| compound | symmetry | case | functional | remark | result | measured |
|---|---|---|---|---|---|---|
| Cu2ZnSiSe4 | Pmn21 | - | DFT-HSE06 | - | computed electronic band gap 1.68 eV | band gap = 2.2 eV (wurtz-stannite, 300 K, indirect) |
| forsterite (Mg2SiO4) | - | temperature: 300 | DFT-r2SCAN | - | lattice thermal conductivity along the c axis at 300 K (BTE, r2SCAN) 13.97 W/(m·K) | thermal conductivity = 3 W/(m K) (forsterite, ceramic, 298 K) |
| Sr2ScF7(102) | No. 14 | - | DFT-r2SCAN | - | surface energy 0.50 J/m² | - |
| MgBeTe2 | I-42d | - | the Wannier-Mott model (on r2SCAN's masses and permittivity) | by the Wannier-Mott model | computed excitonic binding energy entering the optical bandgap 0.07 eV | - |
| SrCaSn(001) | No. 62 | - | r2SCAN+rVV10 | - | surface energy 0.77 J/m² | - |
| NaIrS2 | R-3m | - | DFT-r2SCAN | - | net magnetization 0.00 μ_B/atom | - |
| Ba4Fe4O11 | No. 38 | - | DFT-HSE06 | - | computed electronic band gap 2.01 eV | - |
| Sc2Ni6B(311) | No. 225 | - | DFT-r2SCAN | - | work function 4.08 eV | - |
| La3ScO6 | No. 148 | - | DFT-HSE06 | - | computed electronic band gap 5.63 eV | - |
| Cu2SnSe2S(100) | No. 36 | - | DFT-r2SCAN | - | valence band maximum below the vacuum level 4.87 eV | - |
| LiBaF3 | Pm-3m | - | DFT-HSE06 | - | computed electronic band gap 8.75 eV | optical gap = 10.08 eV (single crystal, VUV absorption edge) |
| zincblende GaBi | - | - | G0W0 from HSE06 with spin-orbit coupling | - | E_inv (G0W0, negative for inverted bands) -1.87 eV; G₀W₀ margin of the topological class 1.87 eV | - |
| SrSc2F8 | No. 121 | - | DFT-r2SCAN | - | net magnetization 0.00 μ_B/atom | - |
| Mn2Al13 | P-1 | - | DFT-r2SCAN | - | average volume per atom 15.6 Å³/atom | - |
| Dy2V2O7 | Fd-3m | - | PBEsol+DMFT at 600 K, paramagnetic | 4f moments left out; 4f levels left out | instantaneous on-site magnetic moment m_inst (DMFT) 1.522 μB; long-time μ_loc (DMFT) 0.99 μB; DMFT-calculated electronic gap of the paramagnet 0.3 eV | - |
| HfHg | No. 129 | - | optB86b-vdW | - | Fermi-level density of states projected onto Hf d orbitals 1.18 per eV per Hf atom | - |